Simulation summary

- TaV7 (I4/mmm): HISS mean atomic volume 13.7 Å^3/atom
- Co4Cu3Ni (R-3m), at p = 7.5 GPa: DFT-PBEsol mean atomic volume 10.5 Å^3/atom
- Fe3Pd4RuSc8 (I4/mmm), +0.5% uniaxial strain parallel to [001]: PET-OMat-S (machine-learned potential) mean atomic volume 16.8 Å^3/atom
- CaO4V2 (Cmcm): DFT-r2SCAN (remark: not the ground state; doubtful) mean atomic volume 10.0 Å^3/atom [measured: CaO4V2 (Pnma): volume = 10.54 Å³/atom (diffraction)]
- NaAgI6 (P-1), -0.75% biaxial strain in the (001) plane: DFT-HSE06 mean atomic volume 46.3 Å^3/atom
- C24H15F6O8AsS8 (P-1): rVV10 mean atomic volume 11.4 Å^3/atom
- TaMo3SSe7 (Pm): r2SCAN+D3(BJ) mean atomic volume 20.5 Å^3/atom
- Cu5NiSn2 (Pmm2): DFT-PBEsol mean atomic volume 13.5 Å^3/atom
- F2I4Na2Pb (I4/mmm): DFT-r2SCAN mean atomic volume 31.5 Å^3/atom
- MgMnSe2 (P4/mmm), at 10 GPa: MACE-MPA-0 (machine-learned potential) (remark: not the ground state) mean atomic volume 18.1 Å^3/atom
- Cu8Ga (I4/mmm): DFT-PBEsol mean atomic volume 11.7 Å^3/atom
- PtYb (Pm-3m): r2SCAN+rVV10 mean atomic volume 19.0 Å^3/atom [measured: PtYb (Pnma): volume = 20.63 Å³/atom (diffraction)]
- Li2CdSiSe4 (Pmn21): DFT-r2SCAN mean atomic volume 24.1 Å^3/atom
- In2Te3 (Cmc2_1), under biaxial strain of -0.5% in the (001) plane: rev-vdW-DF2 mean atomic volume 33.9 Å^3/atom [measured: unstrained In2Te3 (F-43m): volume = 35.18 Å³/atom (diffraction)]
- CaCd3Se2Te2 (P3m1): DFT-r2SCAN mean atomic volume 33.9 Å^3/atom
- Al2Ti2W (C2/m), at p = 10 GPa: BEEF-vdW mean atomic volume 15.1 Å^3/atom
- CuZnO2 (P3m1): vdW-DF-cx mean atomic volume 11.7 Å^3/atom
- Ag2STe2 (C2/m), +1.5% uniaxial strain parallel to [010]: DFT-r2SCAN mean atomic volume 27.4 Å^3/atom
- As2SSc3 (P6_3/mmc): DFT-PBEsol mean atomic volume 19.2 Å^3/atom
- C2GeSi (R3m), at p = 1.5 GPa: rev-vdW-DF2 mean atomic volume 11.9 Å^3/atom
- Ir2Nb5Ti (P-4m2): SevenNet-l3i5 (machine-learned potential) mean atomic volume 17.2 Å^3/atom
- cubic Ba2BiO6Ta (Fm-3m), at p = 5 GPa: DFT-PBEsol mean atomic volume 15.2 Å^3/atom
- MgGa2HfO6 (R3), -1.5% uniaxial strain along [0001]: DFT-PBEsol mean atomic volume 10.4 Å^3/atom
- Al4Mo3 (I4/mmm): PET-OMat-S (machine-learned potential) mean atomic volume 15.4 Å^3/atom